Calculated properties

[HSE06] ordered CuInTe₁.₅S₀.₅ in C2: computed E_g (direct) = 0.99 eV, computed band gap including spin-orbit coupling = 0.82 eV
[r2SCAN] YPdSn in Pnma, (101) surface (remark: on (101), S next to Y, H to Pd and Y): r2SCAN dissociative adsorption energy of H₂S (adjacent fragments) = -1.83 eV
[a learned potential (on structures that it relaxed and DFT didn't)] Ag₄HgGe₂S₇ in Cc, ion: Ag, by: vacancy, directions: 1: Ag vacancy migration barrier along the lowest-energy path (machine-learning potential) = 0.42 eV
[r2SCAN+rVV10] Th₂ZnGa₃ in Fmmm: bulk modulus = 102 GPa
[HSE06 with independent particles, at long wavelengths] Sc2Se3 in Fddd, wavelength: 589: n(0) (HSE06, IPA) = 2.72, long-wavelength birefringence in the independent-particle approximation with HSE06 bands = 0.015
[r2SCAN+rVV10] AgZn2InTe4 in I-42m: degree of elongation of the equilibrium particle shape = 1, flatness of the equilibrium crystal habit = 1.01, fraction of the Wulff shape covered by the predominant {hkl} family = 58 %, average surface energy of the equilibrium crystal shape = 0.42 J/m2, formation energy at a particle size of 5 nm = -0.315 eV per atom, sphericity of the Wulff shape = 0.921
[r2SCAN] tetragonal Fe2B in I4/mcm: resistivity × mean free path (ρλ) = 11.9 10⁻¹⁶ Ω m², minimum ρλ over the transport axes = 10.5 10⁻¹⁶ Ω m², worst-axis ρλ product = 12.8 10⁻¹⁶ Ω m², spin polarization P of the electric current (P < 0 for minority spin) = 43 %
[r2SCAN] Ti₂MnCo₅B₂ in P4/mbm: largest atom-resolved magnetic moment = 3.32 Bohr magnetons, saturation magnetization = 0.60 T, absolute DOS spin polarization at E_F = 56 %, FM stabilisation energy against the most favourable competing order = 11 meV per magnetic atom
[a search for surface states (r2SCAN)] ordered CuIn₀.₅Al₀.₅Te₀.₅S₁.₅ in P1 (remark: may differ on a face or cut of like energy): computed extent of unoccupied surface states into the band gap = 0.00 eV, computed in-gap extent of occupied surface states above the bulk VBM = 0.00 eV, computed portion of the bandgap spanned by surface states = 0.00 eV
[the study of a defect (r2SCAN, against HSE06's band edges)] Cu₂ZnSiTe₂Se₂ in C2, Co_Si center: defect formation energy for a midgap Fermi level, minimized over the allowed atomic chemical potentials = 1.00 eV
[r2SCAN] Sm2ZnGa3 in Fmmm: average formation energy E_f for a vacancy set = 1.95 eV
[r2SCAN] In₂SeS₂(211) surface in I4₁md (remark: may be polar): surface energy = 0.5 J/m2
[r2SCANh] Li16Tl15Zn16AuS32 in P1: magnetization M = 0.0 Bohr magnetons per atom
[r2SCAN+rVV10] LuRhGe(201) surface in Pnma: E_vac − E_F = 4.0 eV
[r2SCAN] Ba₇ZrTa₈O₁₆N₈ in Pm: crystal density = 8.59 g/cm³, formation energy with respect to competing phases = 140 meV/atom, energy of cohesion = 6.72 eV per atom, DOS(E_F) = 0.16 per eV per atom
[HSEsol] rhombohedral perovskite barium titanate: volume per atom = 12 Å³/atom; vs experiment: volume 12.84 Å³/atom (diffraction)